{"formula": "trigonal ordered In0.375Ga0.625N", "sg": "No. 156", "case": "Mn_Ga center (site 3 of 5), 1 in 15", "xc": "PBEsol", "remark": "doubtful: the moment doesn't fit the electron count, so bands are partly filled on this k-mesh", "total spin moment m_s of the cell [μ_B]": 3.86, "highest spin moment of any atom [μ_B]": 3.326}
{"formula": "anhydrous lithium hydroxide (LiOH)", "case": "V_O^0 center in a sheet, 24-atom cell", "xc": "HSE06@PBE", "remark": "doubtful", "ionization potential (IP) [eV]": 5.90}
{"formula": "Ru3Ir5", "sg": "Amm2", "case": "Cu substituting for Ru (site 1 of 3), 16.7% Cu", "xc": "r2SCAN", "N(E) within ~0.4 eV of E_F [states/eV per atom]": 0.937}
{"formula": "tetragonal Ti2RuAl3", "sg": "No. 119", "xc": "PBEsol", "unit-cell edge length a [Å]": 4.025, "c-axis length [Å]": 22.67}
{"formula": "rhombohedral Pt3Te5Se", "sg": "No. 146", "xc": "PBE+D3(BJ)", "calculated density [g/cc]": 10.25, "mean nearest-neighbour (NN) spacing [Å]": 2.647, "unit-cell edge length a [Å]": 6.938, "c-axis length [Å]": 15.18, "average distance d_avg from Se to the 3 nearest atoms [Å]": 2.595, "average distance d_avg from Te to the 3 nearest atoms [Å]": 2.693}
{"formula": "NiCoO2", "sg": "R-3m", "case": "Bi substituting for Co, 1 in 7", "xc": "PBEsol", "unit-cell edge length a [Å]": 2.896, "c-axis length [Å]": 16.80, "average nearest-neighbor distance at the 6-coordinate dopant site [Å]": 2.223, "per-atom volume change ΔV/V_0 [%]": 9.248}
{"formula": "Be2SiGeAs4", "sg": "I-4", "xc": "PBE", "electron effective mass m* [m_e]": 0.30}
{"formula": "rhombohedral PbSnSTe", "sg": "No. 160", "xc": "HSE06", "theoretical E_g^dir [eV]": 0.348}
{"formula": "orthorhombic ordered Sn0.5Si0.5O2", "sg": "No. 65", "case": "Bi_Sn center, 1 in 8", "xc": "PBEsol", "remark": "doubtful", "theoretical largest E_g near the Fermi energy [eV]": 1.087}
{"formula": "tetragonal MoH", "sg": "No. 131", "xc": "PBEsol", "N(E) within ~0.4 eV of E_F [states/eV per atom]": 0.562}
{"formula": "hexagonal ThCoPb", "sg": "No. 189", "xc": "AM05", "theoretical electronic band gap [eV]": 0.00}
{"formula": "rhombohedral lanthanum yttriate (LaYO3)", "sg": "No. 155", "case": "(10-10) facet, 3.5 Å film", "xc": "r2SCAN", "conduction band minimum below the vacuum level [eV]": 1.45}
{"formula": "ordered Hf0.75Zr0.25Se2", "case": "nanosheet", "xc": "HSE06", "theoretical electronic band gap [eV]": 1.27}
{"formula": "galena (lead monosulfide)", "measured": "shear modulus 33 GPa (cubic, 293 K, polycrystal average from single-crystal data), Young's modulus 70.2 GPa (300 K, ultrasonic pulse-echo), C11 124 GPa (300 K), C12 28.9 GPa (galena, 298 K), C44 25 GPa (galena, single crystal, 298 K), Poisson's ratio 0.28 (rock salt, ultrasonic sound velocity)", "xc": "PET-OMAD-S (machine-learned potential)", "Hill shear modulus [GPa]": 25.23, "E_VRH [GPa]": 65.36, "C11 [GPa]": 136.2, "C12 [GPa]": 11.69, "C44 [GPa]": 12.34, "Poisson's ratio (Hill)": 0.295}
{"formula": "beta-trigermanium tetranitride", "case": "N_i^0 center, 28-atom cell", "xc": "LDA", "total spin moment m_s of the cell [μ_B]": 1, "highest spin moment of any atom [μ_B]": 0.489}
{"formula": "cubic Ag2Cu3Se4", "sg": "No. 215", "case": "V_Ag^0 center (site 2 of 2), 36-atom cell, from the pure elements", "xc": "PBE", "remark": "doubtful: it includes the strain energy of another functional's geometry", "defect formation energy [eV]": -1.35}